Calculated properties

1. ordered KBr0.5Cl0.5 (space group P4/mmm): optB88-vdW formation energy -2.10 eV per atom
2. FeB-type LaSi: PBEsol formation energy -0.78 eV per atom; vs experimental value: formation enthalpy = -130 kJ/mol, or -0.65 eV/atom (298 K)
3. high quartz (SiO2): r2SCAN (remark: doubtful: it includes the strain energy of another functional's geometry) formation energy -3.05 eV per atom; vs experimental value: SiO2 (P3221): formation enthalpy = -910.6 kJ/mol, or -3.146 eV/atom (298.15 K, CODATA key value)
4. NbN (space group Fm-3m): PET-MAD-S 1.6 (machine-learned potential) formation energy -1.13 eV per atom; vs experimental value: NbN (phase not stated): formation enthalpy = -59 kcal/mol, or -1.28 eV/atom (298 K)
5. SnCSi2O8 (space group Cmmm): r2SCAN formation energy -1.51 eV per atom
6. YPSe2Te2 (space group P-6m2): PBE+D3(BJ) formation energy -0.48 eV per atom
7. CuYS2 (space group Pnma): MACE-MPA-0 (machine-learned potential) (remark: doubtful: it includes the strain energy of another functional's geometry) formation energy -1.31 eV per atom
8. ordered Ti0.5Zr0.5O2 (space group Cmmm): PBE formation energy -3.19 eV per atom; vs experimental value: ZrTiO4 (Pbcn): formation enthalpy = -2024.1 kJ/mol (298 K)